DFT results

| compound | space group | functional | cell volume per atom [Å³/atom] | experimental value |
|---|---|---|---|---|
| CuGaTe3Zn | Cm | DFT (r2SCAN) | 27.8 | - |
| Dy2PdTb | Pnma | DFT (r2SCAN) | 27.6 | - |
| Ge3Ti5 | P63/mcm | DFT (r2SCAN) | 16.0 | volume = 16.06 Å³/atom (diffraction) |
| O4VW | Pbcn | r2SCAN+U | 10.6 | - |
| Ag2HgS2Se2Si | C2 | r2SCAN+rVV10 | 23.3 | - |
| FHoSe | Pnma | rev-vdW-DF2 | 21.1 | - |
| BiHO6Se2 | Cc | r2SCAN+D4 | 14.4 | - |
| Li2MnNiO8P2 | P21/m | r2SCAN+U | 10.3 | - |
| Ag6Cl12Os | R-3 | r2SCAN+rVV10 | 22.8 | - |
| AlHf2 | I4/mcm | DFT (r2SCAN) | 20.2 | - |
| Cu2CdSnTe2Se2 | Fmm2 | r2SCAN+rVV10 | 26.9 | - |
| HgGeSe | P21/m | r2SCAN+rVV10 | 24.3 | - |
| AuBe2Ru | Fm-3m | r2SCAN+rVV10 | 11.2 | - |
| argyrodite-type Ag8S6Si | Pna21 | DFT (r2SCAN) | 19.8 | volume = 19.59 Å³/atom (diffraction) |
| AsCaRh6Si3 | P-6m2 | DFT (r2SCAN) | 14.7 | - |
| AgCd2AlO4 | I-42m | DFT (r2SCAN) | 14.3 | - |